FeLiP (P4/nmm, tetragonal), neutral Fe vacancy, supercell size: 24 atoms, reference: pure elements / vdW-DF-C09 / formation energy: 1.6 eV
ordered InSb0.5As0.5 (P-4m2, tetragonal), (100) surface, slab thickness = 20.4 Å / r²SCAN+D3(BJ) (remark: doubtful: it includes the strain energy of another functional's geometry) / surface energy per unit area: 0.6 J/m^2
TlTiAsSe5 (P-1) / AM05 / heat of formation: -0.5 eV per atom
zinc-blende BP (F-43m), (110) surface, 9.6 Å film / PBE / surface energy per unit area: 1.9 J/m^2
ZrVSi (P4/nmm), (001) surface, 14.5 Å film / PBE / vacuum work function: 2.9 eV
ordered Hf0.5Ti0.5 (Cm, monoclinic), (010) surface, slab thickness = 9.2 Å / PBEsol / vacuum work function: 3.3 eV
Co3Pt (Pm-3m), (111) surface, 8.3 Å film / r2SCAN / vacuum work function: 5.0 eV
GaAlAs2 (R3m) / SevenNet-l3i5 (machine-learned potential) / volume per atom: 24 Å3/atom
Al2InPAs2 (Imm2, orthorhombic), (100) surface, slab thickness = 8.2 Å / HSE06 / theoretical direct band gap: 2.342 eV
SiGe2N4 (P21/m, monoclinic), (010) surface, slab thickness = 6.0 Å / r2SCAN / mean NN distance: 1.719 Å / slab thickness between the outermost nuclei: 5.048 Å / closest atom–atom distance: 1.616 Å
body-centered cubic gold, (110) surface, slab thickness = 4.7 Å / PBE / surface energy per unit area: 0.8 J/m^2; vs measured: Au (fcc, Fm-3m): mean surface energy 1.4 J/m² (solid surface tension)
rocksalt zirconium(IV) carbide (Fm-3m, cubic), substitutional N on the C site, 1/16 substitution / rev-vdW-DF2 / mean density of states in a window of roughly ±0.4 eV centred on E_F: 0.163 states/eV per atom
2H-copper scandium oxide (P63/mmc, hexagonal), (11-20) surface, slab thickness = 6.5 Å / PBE / electron affinity χ: 2.2 eV
Rh2O3(II)-type aluminum(III) oxide, (100) surface, slab thickness = 7.1 Å / rigid-ion Morse (force field) / surface energy per unit area: 2.6 J/m^2; vs measured: Al2O3 (phase not stated): mean surface energy 0.905 J/m² (face)
rubidium hexaiodoplatinate(IV) (Rb2PtI6) (Fm-3m, cubic), substitutional Se on the I site, 1/24 substitution / HSE06 (remark: doubtful) / theoretical largest energy gap near the Fermi level: 0.450 eV / theoretical HOMO-LUMO energy gap ΔE_HL: 0.450 eV; vs measured: undoped Rb2PtI6 (Fm-3m): band gap 1.33 eV (powder)
cadmium monoxide (CdO) (Fm-3m, cubic), (110) surface, slab thickness = 6.6 Å / r2SCAN / vacuum work function: 5.1 eV
ordered Ge0.5Si0.5O2 (Cmmm, orthorhombic), (100) surface, slab thickness = 9.1 Å / PBEsol / mean NN distance: 1.769 Å / slab thickness between the outermost nuclei: 8.562 Å / closest atom–atom distance: 1.692 Å
Ga3Al3As2Sb4 (C222, orthorhombic) / RPBE (remark: doubtful: it includes the strain energy of another functional's geometry) / Ga3AsSb2–Al3AsSb2 mixing energy (I-4m2 endmembers as reference): 3.482 meV atom⁻¹
lithium scandium oxide (LiScO2) (I41/amd, tetragonal), neutral Sc vacancy, 32 atoms per supercell / revPBE (remark: doubtful: the moment doesn't fit the electron count, so bands are partly filled on this k-mesh) / total magnetization of the cell: 2.755 Bohr magnetons / maximum atom-resolved spin moment: 0.414 Bohr magnetons
PbCdO2 (P4mm, tetragonal), 2D slab, 4L / PBE0@PBE / theoretical band gap E_g: 2.8 eV
Ge2SSe (P21/m), sheet, 2 layers / HSE06@PBE / theoretical band gap E_g: 1.6 eV; vs measured: bulk Ge2SSe (alloy, Pnma): band gap 1.38 eV (polarised absorption and photoreflectance)
silver chromium disulfide (AgCrS2) (R3m, rhombohedral), neutral Ag vacancy, supercell size: 28 atoms, reference: pure elements / PET-OMat-S (machine-learned potential) / formation energy: 0.0 eV
hcp Ni (P63/mmc), (10-10) surface, 4.2 Å film / vdW-DF-cx / vacuum work function: 4.9 eV; vs measured: Ni (Fm-3m): work function 5.03 eV (Richardson value with A = 1380 A/cm2K2, thermionic emission)
Ta5ZrC6 (C2/m, monoclinic) / PET-MAD-S 1.6 (machine-learned potential) / K_0: 247 GPa